Simulation summary

Calculations on NiAs-type PtSb (P63/mmc) (no spin) with r2SCAN+rVV10 yield a cell volume per atom of 21 Å³/atom. Experimentally, PtSb (P63/mmc) has a volume of 20.10 Å³/atom (diffraction). With PBEsol, we obtain for cubic intermetallic La<sub>12</sub>Co<sub>6</sub>Sn (No. 204) a calculated E<sub>gap</sub> of 0.0 eV. With r2SCAN, we obtain for K3SrF5 (P21/m) a cell volume per atom of 19 Å³/atom. With r2SCAN, we obtain for tetragonal lead vanadium oxide PbVO<sub>3</sub> (No. 99) a largest local moment of 0.69 μ_B, a magnetic polarization J of 0.00 T and a ferromagnetic stabilization energy relative to the lowest competing magnetic order of -19 meV per magnetic atom.